{"formula": "monoclinic In₅GaP₄Sb₂", "sg": "Cm", "case": "neutral point defect Sbᵢ, 36-atom cell, from the pure elements", "xc": "LDA", "remark": "doubtful: it includes the strain energy of another functional's geometry", "formation enthalpy [eV]": 1.84}
{"formula": "cubic RuCoAl", "sg": "F-43m", "case": "neutral point defect V(Al), 24-atom cell, from the pure elements", "xc": "r2SCAN", "remark": "doubtful: it includes the strain energy of another functional's geometry", "formation enthalpy [eV]": 2.07}
{"formula": "rhombohedral SrNiF₆(11-20) surface", "sg": "R-3m", "case": "7.1 Å film", "xc": "r²SCAN-L", "IP [eV]": 8.93}
{"formula": "tetragonal BaRh₄Sn₆(001) surface", "sg": "I-42m", "case": "4.8 Å film", "xc": "PBEsol", "DOS near EF (about ±0.2 eV) [states/eV per atom]": 0.608}
{"formula": "monoclinic TiNiCu₂(010) surface", "sg": "P2₁/m", "case": "3.8 Å film", "xc": "HSE06", "calculated band gap Eg [eV]": 0.00}
{"formula": "triclinic Zn₆S₅Se", "sg": "P1", "case": "neutral point defect Sᵢ, 36-atom cell, from the pure elements", "xc": "SevenNet-l3i5 (machine-learned potential)", "formation enthalpy [eV]": 1.97}
{"formula": "tetragonal Sr₃CaF₈", "sg": "I4/mmm", "case": "point defect Na(Ca), 1 in 4", "xc": "r2SCAN", "lattice parameter a [Å]": 5.715, "c [Å]": 11.45, "⟨d⟩ from the doped site to its 8 NNs [Å]": 2.507, "ΔV_atom/V_atom [%]": 0.686}
{"formula": "PtTe2", "sg": "P63mc", "case": "sheet, 3 layers", "xc": "SG4", "remark": "doubtful", "vacuum work function [eV]": 4.20, "experiment": "PtTe2 (1T, P-3m1): work function 4.65 eV (single crystal, (001) face, ultraviolet photoelectron spectroscopy)"}
{"formula": "rhombohedral AlCl₃", "sg": "R-3", "case": "atomically thin sheet, 1 layer", "xc": "optB88-vdW", "orientationally averaged effective hole mass (harmonic average) [m₀]": 1.897}
{"formula": "orthorhombic HfZrNi₂Au", "sg": "Cmmm", "xc": "PBEsol", "calculated band gap Eg [eV]": 0.00}
{"formula": "orthorhombic WGe₂", "sg": "Pnma", "xc": "r2SCAN", "DOS near EF (about ±0.4 eV) [states/eV per atom]": 0.123}
{"formula": "monoclinic La₂Sn₅", "sg": "P2/m", "case": "point defect Hf(La) (12-fold site), 1 in 8", "xc": "WC", "DOS near EF (about ±0.4 eV) [states/eV per atom]": 0.449}